{"compound": "trigonal GeSb₂", "space_group": "P3̄m1, #164", "method": "r2SCAN+rVV10", "modulus of rigidity (G) [GPa]": 37, "elastic modulus [GPa]": 93}
{"compound": "orthorhombic Ga₄MgSe₇", "space_group": "Imm2, #44", "method": "r2SCAN", "modulus of rigidity (G) [GPa]": 19, "elastic modulus [GPa]": 48}
{"compound": "tetragonal ZnCd₃S₄", "space_group": "I4̄2m, #121", "method": "r2SCAN", "modulus of rigidity (G) [GPa]": 21, "elastic modulus [GPa]": 56}
{"compound": "Cu2ScGaO4", "space_group": "P-3m1", "method": "r2SCAN+U", "modulus of rigidity (G) [GPa]": 51, "elastic modulus [GPa]": 139}
{"compound": "orthorhombic dicalcium stannate (Ca₂SnO₄)", "space_group": "Pbca, #61", "method": "r2SCAN", "modulus of rigidity (G) [GPa]": 60, "elastic modulus [GPa]": 156}
{"compound": "ZnAlON", "space_group": "Pmm2", "method": "r2SCAN", "modulus of rigidity (G) [GPa]": 80, "elastic modulus [GPa]": 209}
{"compound": "α-AgGaO2", "space_group": "R-3m", "method": "r2SCAN+rVV10", "modulus of rigidity (G) [GPa]": 48, "elastic modulus [GPa]": 132}
{"compound": "pyrite-type SnO2", "space_group": "Pa-3", "method": "r2SCAN", "modulus of rigidity (G) [GPa]": 117, "elastic modulus [GPa]": 301, "measured": "SnO2 (P42/mnm): shear modulus 98 GPa (polycrystal, ultrasonic), Young's modulus 262 GPa (single crystal, Voigt-Reuss-Hill average of ultrasonic elastic constants)"}
{"compound": "rhombohedral RuCo₂VTaTiCaSb₄", "space_group": "R3m, #160", "method": "r2SCAN", "modulus of rigidity (G) [GPa]": 57, "elastic modulus [GPa]": 146}
{"compound": "RbBiO2", "space_group": "Pbcm", "method": "r2SCAN+rVV10", "modulus of rigidity (G) [GPa]": 13, "elastic modulus [GPa]": 32}
{"compound": "monoclinic PbCsSb", "space_group": "C2/m, #12", "method": "r2SCAN", "modulus of rigidity (G) [GPa]": 6, "elastic modulus [GPa]": 15}
{"compound": "tetragonal NiCo₈", "space_group": "I4/mmm, #139", "method": "r2SCAN", "modulus of rigidity (G) [GPa]": 103, "elastic modulus [GPa]": 265}
{"compound": "hexagonal scandium orthoaluminate (ScAlO₃)", "space_group": "P6₃mc, #186", "method": "r2SCAN", "modulus of rigidity (G) [GPa]": 109, "elastic modulus [GPa]": 279, "measured": "ScAlO3 (perovskite, Pnma): shear modulus 140 GPa (isotropic aggregate)"}
{"compound": "trigonal Al₂TbGe₂", "space_group": "P3̄m1, #164", "method": "r2SCAN", "modulus of rigidity (G) [GPa]": 41, "elastic modulus [GPa]": 105}
{"compound": "orthorhombic Sn₂Be₃P₄Se", "space_group": "F222, #22", "method": "r2SCAN", "modulus of rigidity (G) [GPa]": 54, "elastic modulus [GPa]": 132}
{"compound": "trigonal TiHfScN₃", "space_group": "P3m1, #156", "method": "r2SCAN", "modulus of rigidity (G) [GPa]": 178, "elastic modulus [GPa]": 432}
{"compound": "hexagonal TaAgTe₂", "space_group": "P6₃mc, #186", "method": "r2SCAN+rVV10", "modulus of rigidity (G) [GPa]": 31, "elastic modulus [GPa]": 82}
{"compound": "monoclinic Co₂YSi₂", "space_group": "C2/m, #12", "method": "r2SCAN", "modulus of rigidity (G) [GPa]": 80, "elastic modulus [GPa]": 199}
{"compound": "tetragonal Pd₂BaGe₂", "space_group": "I4/mmm, #139", "method": "r2SCAN", "modulus of rigidity (G) [GPa]": 23, "elastic modulus [GPa]": 59}
{"compound": "rhombohedral Pb₃GeTe₃S", "space_group": "R3m, #160", "method": "r2SCAN+rVV10", "modulus of rigidity (G) [GPa]": 15, "elastic modulus [GPa]": 38}
{"compound": "hexagonal W₂TaNaSi₆N₁₂", "space_group": "P6₃/mcm, #193", "method": "r2SCAN", "modulus of rigidity (G) [GPa]": 70, "elastic modulus [GPa]": 175}
{"compound": "rhombohedral RhLa₆O₁₂", "space_group": "R3̄, #148", "method": "r2SCAN", "modulus of rigidity (G) [GPa]": 51, "elastic modulus [GPa]": 135}
{"compound": "ε-titanium(II) oxide", "method": "PBEsol", "modulus of rigidity (G) [GPa]": 145, "elastic modulus [GPa]": 362}
{"compound": "tetragonal Cu₂CaO₄", "space_group": "I4₁/a, #88", "method": "r2SCAN+U", "modulus of rigidity (G) [GPa]": 59, "elastic modulus [GPa]": 153}
{"compound": "hexagonal Be₃Pd₂Zr", "space_group": "P6/mmm, #191", "method": "r2SCAN+rVV10", "modulus of rigidity (G) [GPa]": 64, "elastic modulus [GPa]": 169}
{"compound": "trigonal ZnGeTe₂", "space_group": "P3m1, #156", "method": "r2SCAN+rVV10", "modulus of rigidity (G) [GPa]": 24, "elastic modulus [GPa]": 61}
{"compound": "trigonal PdRb₄", "space_group": "P3̄m1, #164", "method": "r2SCAN", "modulus of rigidity (G) [GPa]": 2, "elastic modulus [GPa]": 4}
{"compound": "orthorhombic MoCrNi₂O₈", "space_group": "Amm2, #38", "method": "r2SCAN", "modulus of rigidity (G) [GPa]": 51, "elastic modulus [GPa]": 126}
{"compound": "CaGeN2", "space_group": "R-3m", "method": "r2SCAN+rVV10", "modulus of rigidity (G) [GPa]": 96, "elastic modulus [GPa]": 245}
{"compound": "trigonal Ga₂AsTe", "space_group": "P3̄m1, #164", "method": "r2SCAN+rVV10", "modulus of rigidity (G) [GPa]": 24, "elastic modulus [GPa]": 59}
{"compound": "hexagonal Be₂W₂C₃", "space_group": "P6₃/mmc, #194", "method": "r2SCAN", "modulus of rigidity (G) [GPa]": 273, "elastic modulus [GPa]": 640}
{"compound": "monoclinic InZnSbTe", "space_group": "Cc, #9", "method": "r2SCAN+rVV10", "modulus of rigidity (G) [GPa]": 22, "elastic modulus [GPa]": 58}